Computed values

* Mn2Co3S2 (R-3m), (0001)-plane biaxial strain: -4.5%: PBE net moment 1.02 μB per atom
* Co2B (I4/mcm): PBE (remark: doubtful) net moment 0.67 μB per atom [experiment: net moment = 0.54 μB/atom (at a low temperature, by magnetometry, on a single crystal)]
* TiCrBiO5 (C2/m): r²SCAN net moment 0.00 μB per atom
* AlNi6Pd (P4/mmm), (001) plane strained biaxially by +1.6%, remaining dimensions unchanged: PBEsol net moment 0.30 μB per atom